Computed values

According to G0W0 from r²SCAN, IrSeI (F4̄3m) (start: r²SCAN) has a minimum direct G0W0 band gap (r2SCAN starting point) of 1.80 eV and a G₀W₀/r²SCAN gap difference Eg(direct) − Eg(fundamental) of 0.00 eV.

At the G0W0 from r²SCAN level, trigonal YOF (start: r²SCAN) shows a minimum direct G0W0 band gap (r2SCAN starting point) of 7.56 eV and a G₀W₀/r²SCAN gap difference Eg(direct) − Eg(fundamental) of 0.00 eV. Measurements on it find a band gap of 7.2 eV (powder).

At the G0W0 from r²SCAN level, TbH₂Br (R3̄m) (remark: 4f levels left out) shows a minimum direct G0W0 band gap (r2SCAN starting point) of 3.57 eV and a G₀W₀/r²SCAN gap difference Eg(direct) − Eg(fundamental) of 0.28 eV.

At the G0W0 from r²SCAN level, SrSiS₃ (P2₁2₁2₁) (start: r²SCAN) shows a minimum direct G0W0 band gap (r2SCAN starting point) of 5.27 eV and a G₀W₀/r²SCAN gap difference Eg(direct) − Eg(fundamental) of 0.27 eV.

According to G0W0 from r²SCAN, SiBPO₆ (P1) (start: r²SCAN) has a minimum direct G0W0 band gap (r2SCAN starting point) of 10.19 eV and a G₀W₀/r²SCAN gap difference Eg(direct) − Eg(fundamental) of 0.13 eV.

At the G0W0 from r²SCAN level, BeB₃O₅F (Pc) (start: r²SCAN) shows a minimum direct G0W0 band gap (r2SCAN starting point) of 11.76 eV and a G₀W₀/r²SCAN gap difference Eg(direct) − Eg(fundamental) of 0.40 eV.

At the G0W0 from r²SCAN level, TlICl₄ (C2/c) (start: r²SCAN) shows a minimum direct G0W0 band gap (r2SCAN starting point) of 3.09 eV and a G₀W₀/r²SCAN gap difference Eg(direct) − Eg(fundamental) of 0.02 eV.

According to G0W0 from r²SCAN, CsBaBr3 (Cmcm) (start: r²SCAN) has a minimum direct G0W0 band gap (r2SCAN starting point) of 7.27 eV and a G₀W₀/r²SCAN gap difference Eg(direct) − Eg(fundamental) of 0.00 eV.

According to G0W0 from r²SCAN, Rb3OBr (Pm-3m) has a minimum direct G0W0 band gap (r2SCAN starting point) of 2.32 eV and a G₀W₀/r²SCAN gap difference Eg(direct) − Eg(fundamental) of 0.00 eV.

At the G0W0 from r²SCAN level, the thallium vanadium selenide Tl₃VSe₄ (I4̄3m) (start: r²SCAN) shows a minimum direct G0W0 band gap (r2SCAN starting point) of 2.57 eV and a G₀W₀/r²SCAN gap difference Eg(direct) − Eg(fundamental) of 0.05 eV.

At the G0W0 from r²SCAN level, GeP₂ (Cmc2₁) shows a minimum direct G0W0 band gap (r2SCAN starting point) of 2.38 eV and a G₀W₀/r²SCAN gap difference Eg(direct) − Eg(fundamental) of 0.06 eV.

According to G0W0 from r²SCAN, the yttrium bismuth telluride YBiTe₃ (R3m) (start: r²SCAN) has a minimum direct G0W0 band gap (r2SCAN starting point) of 1.51 eV and a G₀W₀/r²SCAN gap difference Eg(direct) − Eg(fundamental) of 0.00 eV.